{"formula": "reidite (zirconium(IV) silicate)", "sg": "I41/a, No. 88", "case": "at 15 GPa", "measured": "ZrSiO4 (I41/amd) at ambient pressure: band gap = 7.1 eV (estimate from synchrotron-excited luminescence spectra)", "xc": "HSE", "calculated E_g [eV]": 6.2}
{"formula": "WNi3", "sg": "Pm-3m, No. 221", "xc": "HSE", "calculated E_g [eV]": 0.0}
{"formula": "Li2PbGeS3Se", "sg": "Cm, No. 8", "case": "-1% biaxial strain in the (010) plane", "xc": "r²SCAN", "calculated E_g [eV]": 2.4}
{"formula": "ordered Y3Al0.5Ga0.5N", "sg": "Fm-3m, No. 225", "case": "+4.5% shear strain between [110] and [001]", "xc": "r²SCAN", "calculated E_g [eV]": 0.0}
{"formula": "Cs2TlInTe2", "sg": "Pm, No. 6", "case": "2 + 2 superlattice", "xc": "r²SCAN0", "calculated E_g [eV]": 2.3}
{"formula": "Lu2ZrIn", "sg": "P4/mmm, No. 123", "case": "on the lattice of Sc2ZrIn", "xc": "HSE", "calculated E_g [eV]": 0.0}
{"formula": "ordered In0.5Al0.5Sb", "sg": "P3m1, No. 156", "xc": "r²SCAN+D4", "calculated E_g [eV]": 0.9}
{"formula": "K4TlF5", "sg": "I4, No. 79", "xc": "HSE", "calculated E_g [eV]": 5.6}
{"formula": "BaCaSe2", "sg": "R-3m", "xc": "HSE", "calculated E_g [eV]": 2.8}
{"formula": "ordered Mg0.5Cd0.5S0.5Te0.5", "sg": "R3m, No. 160", "case": "+2% biaxial strain in the (0001) plane", "xc": "LDA", "calculated E_g [eV]": 0.7}
{"formula": "Al2ScZn", "sg": "F-43m", "xc": "HISS+SOC", "calculated E_g [eV]": 0.0}
{"formula": "silver antimony disulfide (AgSbS2)", "sg": "Pnma, No. 62", "measured": "AgSbS2 (phase not stated): band gap = 1.73 eV", "xc": "r²SCAN+D3(BJ)", "calculated E_g [eV]": 1.6}
{"formula": "Hg7S5Te2", "sg": "R3m, No. 160", "case": "on the lattice of Cd7S5Te2", "xc": "HSE03", "calculated E_g [eV]": 0.0}
{"formula": "WMnCoGa", "sg": "I4/mmm, No. 139", "xc": "HSE", "calculated E_g [eV]": 0.0}
{"formula": "CdZnGeO4", "sg": "Imma, No. 74", "case": "on the lattice of CdZnSnO4", "xc": "evGW0@PBEsol", "calculated E_g [eV]": 1.4}
{"formula": "InGa2P2As", "sg": "I-4m2, No. 119", "case": "at 6 GPa", "xc": "vdW-DF3-opt2", "calculated E_g [eV]": 0.9}
{"formula": "ZnAlAsSe", "sg": "R3m, No. 160", "xc": "HSEsol", "calculated E_g [eV]": 2.3}
{"formula": "Ta4Ni3", "sg": "P6/mmm, No. 191", "xc": "OFR2", "calculated E_g [eV]": 0.0}
{"formula": "ordered MgS0.5Se0.25Te0.25", "sg": "I-42m, No. 121", "xc": "HSE", "calculated E_g [eV]": 3.1}
{"formula": "LuCu2In", "sg": "Fm-3m", "case": "on the lattice of LuAu2In", "xc": "HSE", "calculated E_g [eV]": 0.0}
{"formula": "Ga4Al3PAs6", "sg": "R3m, No. 160", "xc": "HSE", "calculated E_g [eV]": 1.8}
{"formula": "Zr3Te5Se", "sg": "R3, No. 146", "case": "on the lattice of Pt3Te5Se", "xc": "r²SCAN+SOC", "calculated E_g [eV]": 0.0}
{"formula": "LiRhF4", "sg": "Cmmm", "case": "+1.2% uniaxial strain along [010]", "xc": "AM05", "calculated E_g [eV]": 1.0}
{"formula": "VSiC2", "sg": "Pmn21", "xc": "HSE", "calculated E_g [eV]": 0.0}
{"formula": "ordered Sn0.25Ge0.75O2", "sg": "Immm, No. 71", "xc": "DD-RSH-CAM+SOC", "calculated E_g [eV]": 4.8}
{"formula": "NbHfC", "sg": "P3m1, No. 156", "xc": "r²SCAN", "calculated E_g [eV]": 0.0}
{"formula": "PdCoO2 delafossite", "case": "-1.2% biaxial strain in the (0001) plane", "measured": "unstrained PdCoO2 (delafossite, R-3m): band gap = 0 eV (metallic, no gap)", "xc": "HSE", "calculated E_g [eV]": 0.0}
{"formula": "TeSe3O8", "sg": "Ama2", "case": "-3% uniaxial strain along [010], other dimensions held", "xc": "SCAN+rVV10", "calculated E_g [eV]": 3.3}
{"formula": "GaAlBAs3", "sg": "P3m1", "case": "-3% biaxial strain in the (0001) plane", "xc": "SOGGA11", "calculated E_g [eV]": 0.0}
{"formula": "Ca4AsSbO", "sg": "I4mm, No. 107", "case": "+1.6% biaxial strain in the (100) plane", "xc": "GW (G₀W₀@PBE)", "calculated E_g [eV]": 2.2}
{"formula": "γ-diindium trisulfide", "sg": "P-3m1, No. 164", "measured": "In2S3 (γ, P-3m1): optical gap = 1.44 eV (300 K, Sb-doped, absorption)", "xc": "rMGGAC", "calculated E_g [eV]": 1.4}
{"formula": "Nb4Co", "sg": "Fmmm", "xc": "vdW-DF2", "calculated E_g [eV]": 0.0}